Compound; Symmetry; Case; Method; Remark; Result; observed
orpiment (As₂S₃); -; -; rev-vdW-DF2; -; calculated direct band gap 1.786 eV; As2S3 (phase not stated): smallest direct gap 2.9 eV (single crystal, optical absorption and reflectivity)
hexagonal Zr₆NiBi₂; P6̄2m, #189; -; LDA; -; average volume per atom 21 Å³/atom; -
monoclinic Zr₄PdPtNi₂Si₄; Pm, #6; -; AM05; -; hole effective mass m_h* harmonically averaged over directions 0.862 m_e; -
rock-salt InAs; Fm3̄m, #225; lattice parameters set to InP values; HSE06; -; "N(E) within ~0.2 eV of E_F 0.423 states/eV per atom; mean carrier speed at the Fermi energy 9.452 10⁵ m/s; Voigt–Reuss–Hill shear modulus 41.50 GPa; Hill-averaged Young's modulus 111.4 GPa; elastic modulus C11 235.8 GPa; elastic modulus C12 57.80 GPa"; unstrained InAs (F-43m): shear modulus 28 GPa, Young's modulus 76 GPa (polycrystal)
In3Se2S; P3m1; at 3 GPa; r2SCAN+D3(BJ); -; bulk modulus B 49 GPa; -
orthorhombic Ni₅Si; Pmmn, #59; NSP calculation; r2SCAN; doubtful: it includes the strain energy of another functional's geometry; ΔE relative to the ferromagnetic (FM) start 7.71 meV per Ni atom; -
orthorhombic NaGe₆; Cmcm, #63; -; r2SCAN; -; "a-axis lattice constant 4.065 Å; b lattice parameter 11.78 Å; c 13.02 Å; mass per unit volume 4.888 g/cm3; mean nearest-neighbour distance 2.601 Å"; -
tetragonal SrAuO₂; P4/mmm, #123; -; LDA+U; -; average volume per atom 14 Å³/atom; -
orthorhombic Pb₂ScBiSn₂O₉; Cmmm, #65; -; HSE06; -; calculated band-gap energy 3.1 eV; -
trigonal TiZrPtS₆; P3m1, #156; -; TM; -; calculated direct band gap 0.431 eV; -
hexagonal MnAs; P6₃/mmc, #194; -; PBEsol; -; average volume per atom 15 Å³/atom; MnAs (Pnma): volume 16.73 Å³/atom (diffraction)
hexagonal TaTiPtAl₃; P6̄m2, #187; -; r2SCAN; -; average volume per atom 15 Å³/atom; -